orthorhombic zinc germanium nitride [Pna21, orthorhombic] by DFT (r2SCAN) => rigidity modulus 104 GPa, tensile modulus 262 GPa
EuRhH2 [P4/mmm] by DFT (r2SCAN) => calculated density 8.54 g/cm^3, E_hull (compound itself excluded from the hull) 27 meV per atom, cohesive energy (E_coh) 3.67 eV per atom, N(EF) 0.83 per eV per atom
In3GaS4 [P-6m2] by DFT (r2SCAN) => theoretical bandgap energy 1.4 eV
Y3Rh [Pnma] by DFT (r2SCAN) => max. atomic moment 0.05 μ_B, magnetisation μ0M 0.06 T, modulus of the electron spin polarization P(EF) 5 %, magnetic energy difference ΔE = E_other − EFM (lowest-energy other order) 8 meV per magnetic atom
RbSrOsO4 [P4/nmm] by DFT (r2SCAN) => ΔEf -1.9 eV per atom
RaIBr [Pnma] by r2SCAN+rVV10 => calculated density 6.08 g/cm^3, E_hull (compound itself excluded from the hull) -46 meV per atom, cohesive energy (E_coh) 3.87 eV per atom
hexagonal Mg6Ni3Zn [P63/mmc, hexagonal], without spin polarization by DFT (r2SCAN) => volume per atom 17 Å³ per atom
triclinic lanthanum cobaltite (LaCoO3) [P-1, triclinic] by DFT (r2SCAN) => conduction-band effective mass 4.04 m_0
orthorhombic LaNiGa [Pnma, orthorhombic] by DFT (r2SCAN) => volume per atom 20 Å³ per atom [measured: LaNiGa (P21/c): volume = 20.64 Å³/atom (diffraction)]
MgCd2 [P-62m], no spin by DFT (r2SCAN) => calculated density 6.51 g/cm^3, cohesive energy (E_coh) 1.33 eV per atom, N(EF) 0.31 per eV per atom
rhombohedral LiTlPdF6 [R-3, rhombohedral] by DFT (r2SCAN) => calculated density 5.69 g/cm^3, E_hull (compound itself excluded from the hull) 65 meV per atom, cohesive energy (E_coh) 3.47 eV per atom
RbRuIO6 [Imma] by DFT (r2SCAN) => magnetic energy difference ΔE = E_other − EFM (lowest-energy other order) -136 meV per magnetic atom
trigonal AgGaP2S6 [P-31c, trigonal] by hybrid DFT (HSE06) => theoretical bandgap energy 2.0 eV
trigonal Ba6Mn2PdTe3O18 [P-3m1, trigonal] by r2SCAN+U => calculated density 6.75 g/cm^3, E_hull (compound itself excluded from the hull) 15 meV per atom
hexagonal YCdGe [P-62m, hexagonal] by DFT (PBE) => calculated density 6.70 g/cm^3, E_hull (compound itself excluded from the hull) 97 meV per atom, cohesive energy (E_coh) 3.41 eV per atom, N(EF) 0.75 per eV per atom
orthorhombic BaLu2S4 [Amm2, orthorhombic] by r2SCAN+rVV10 => ΔEf -2.4 eV per atom
orthorhombic lanthanum cuprate (La2CuO4) [Cmce, orthorhombic] by r2SCAN+rVV10 => max. atomic moment 0.50 μ_B, magnetisation μ0M 0.00 T, magnetic energy difference ΔE = E_other − EFM (lowest-energy other order) -98 meV per magnetic atom [measured: ordered moment = 0.5 μB (for Cu, approximate)]
hexagonal YMgSi [P-62m, hexagonal] by DFT (r2SCAN) => calculated density 3.62 g/cm^3, E_hull (compound itself excluded from the hull) 93 meV per atom, cohesive energy (E_coh) 4.06 eV per atom, N(EF) 0.39 per eV per atom
rhombohedral CuBe3 [R3m, rhombohedral] by DFT (PBE) => calculated density 4.29 g/cm^3, E_hull (compound itself excluded from the hull) -5 meV per atom, cohesive energy (E_coh) 3.79 eV per atom, N(EF) 0.11 per eV per atom
hexagonal V2Be3Ge [P63/mmc, hexagonal] by DFT (r2SCAN) => bulk elastic modulus 176 GPa
tetragonal tungsten oxytrichloride (WOCl3) [P42nm, tetragonal] by DFT (PBE) => volume per atom 28 Å³ per atom
monoclinic CsRb2YBr6 [Pc, monoclinic] by r2SCAN+rVV10 => net magnetization 0.0 μB/atom
orthorhombic MnH2F4 [Fdd2, orthorhombic] by r2SCAN+U => net magnetization 0.0 μB/atom
YPdSb [P63mc] by DFT (r2SCAN) => volume per atom 22 Å³ per atom
LiLaCu2O4 [P42/mmc] by DFT (r2SCAN) => calculated density 5.93 g/cm^3, E_hull (compound itself excluded from the hull) 63 meV per atom, cohesive energy (E_coh) 4.95 eV per atom
monoclinic Si(TeO3)2 [P21/c, monoclinic] by DFT (PBE) => ΔEf -1.5 eV per atom
tetragonal Ba3CrO5 [I4/mcm, tetragonal] by DFT (PBE) => calculated density 5.69 g/cm^3, E_hull (compound itself excluded from the hull) 3 meV per atom, cohesive energy (E_coh) 5.34 eV per atom
orthorhombic lutetium oxyiodide (LuOI) [Pmmn, orthorhombic] by r2SCAN+rVV10 => calculated density 6.95 g/cm^3, E_hull (compound itself excluded from the hull) 58 meV per atom, cohesive energy (E_coh) 5.86 eV per atom
orthorhombic LuSBr [Pmmn, orthorhombic] by hybrid DFT (HSE06) => theoretical bandgap energy 3.8 eV
triclinic TaTe2Br6 [P-1, triclinic] by r2SCAN+D4 => ΔEf -0.8 eV per atom
monoclinic CaHfO2(OH)2 [P21/c, monoclinic] by r2SCAN+rVV10 => rigidity modulus 70 GPa, tensile modulus 180 GPa
cubic Fe7Sn [Im-3m, cubic], transition: Curie by PBE force theorem, mean field => mean-field Curie temperature from the magnetic force theorem 1907 K